First-principles data

compound; space group; system; method; remark; result; measured
Na1 O2 V1; P2/c; -; r²SCAN; -; theoretical VBM–CBM gap 0.00 eV; -
Pb6CdSTe6; R3m; -1% biaxial strain in the (0001) plane; r²SCAN; -; εzz (z normal to the (0001) plane) 1.054 %; -
C1 Mo1 N1 Ti1; R3m; pressurized to 6 GPa; LDA; -; cell volume per atom 9.5 Å³ per atom; -
Al2 C2 Nb1 Zr3; P3m1; (0001) plane strained biaxially by +1%; LDA; -; electronic DOS in a window of about ±0.2 eV centered on the Fermi energy 0.389 states/eV per atom; -
Zr4HfTaMo2C8; C2/m; +1% biaxial strain in the (001) plane; BEEF-vdW; -; theoretical VBM–CBM gap 0.00 eV; -
C1 Ge2 Si2; Imm2; -; PET-OMat-S (machine-learned potential); without LO-TO splitting; highest optical phonon frequency at Γ 577 1/cm; -
Al2 Cd1 Zr1; P4/mmm; -; HSEsol+SOC; -; Debye temperature from elastic constants 446.9 K; -
Cr1 S1; P6_3/mmc; (0001) plane strained biaxially by +1.2%; WC; -; "electronic DOS in a window of about ±0.2 eV centered on the Fermi energy 0.685 states/eV per atom; mean Fermi velocity ⟨vF⟩ 3.136 10⁵ m/s; largest local spin magnetic moment μ_spin 2.407 μB"; unstrained Cr1 S1 (monoclinic, C2/c): ordered moment 3.4 μB (for Cr, neutron diffraction)
Co1 Mo1 Ru3 Ti3; P4mm; -; LDA; doubtful; cell volume per atom 13.5 Å³ per atom; -
Fe2 In1 Zr1; P4/mmm; -; GGA-PBEsol; -; "ρ 8.899 g/cm^3; ⟨dNN⟩ 2.683 Å; a-axis length 4.276 Å; c-axis length 3.243 Å; avg. NN distance at the Zr site (14 neighbors) 2.860 Å"; -
Cu1 Pt3 Sn6; R-3m; -; vdW-DF-C09; doubtful: it includes the strain energy of another functional's geometry; formation enthalpy -0.33 eV per atom; -
Cu1 Pt1 Rh1 Ti1; Pmmm; pressurized to 3 GPa; HISS; -; electronic DOS in a window of about ±0.2 eV centered on the Fermi energy 0.135 states/eV per atom; -
Ba1 Ni1 Pb2; Cmcm; uniaxially strained by +1% along [100]; r²SCAN; -; "a-axis length 5.005 Å; lattice parameter b 18.84 Å; c-axis length 4.832 Å; ρ 8.901 g/cm^3; ⟨dNN⟩ 2.868 Å; shortest Ba nearest-neighbour distance 3.630 Å"; -
Al5 Ni4 Ta1; P4/mmm; biaxially strained by +1.5% in the (001) plane, cell otherwise fixed; HSE; -; electronic DOS in a window of about ±0.2 eV centered on the Fermi energy 0.236 states/eV per atom; -
B1 NbC; -; -; HSE; -; "electronic DOS in a window of about ±0.2 eV centered on the Fermi energy 0.291 states/eV per atom; mean Fermi velocity ⟨vF⟩ 10.24 10⁵ m/s"; -
Ba2HgSbBi; Cmc21; -; GGA-PBEsol; -; theoretical VBM–CBM gap 0.00 eV; -
C2 Cs1 Pd1 Rb1; P3m1; -; GGA-PBEsol; -; theoretical VBM–CBM gap 1.63 eV; -
C20H28Se4; P-1; -; rVV10; -; effective mass of electrons 1.36 m_e; -
C4H9Cl2F3O3PSSb; P2_1/c; -; r2SCAN+D3(BJ)-ATM; doubtful: the cell isn't fully relaxed; effective mass of electrons 2.87 m_e; -
Zr2S3Se; Pm; -; rev-vdW-DF2; -; cell volume per atom 23.1 Å³ per atom; -
Cu1 In3 Lu4; P4/mmm; (001) plane strained biaxially by +2.4%; SG4; doubtful; electronic DOS in a window of about ±0.2 eV centered on the Fermi energy 0.678 states/eV per atom; -
Al2 Se3; Pna2_1; -; PET-OMAD-S+D3(BJ) (machine-learned potential); -; cell volume per atom 20.6 Å³ per atom; Al2 Se3 (Cc): volume 24.63 Å³/atom (diffraction)
Fe1 Rh5; P4/mmm; -; HSE; -; theoretical VBM–CBM gap 0.00 eV; -
NiFe; R-3m; -; HSE; -; "electronic DOS in a window of about ±0.2 eV centered on the Fermi energy 0.504 states/eV per atom; spin polarization near the Fermi level -58.71 %; largest local spin magnetic moment μ_spin 3.234 μB"; NiFe (alloy, Fm-3m): ordered moment 2.6 μB (for Fe, neutron diffuse scattering)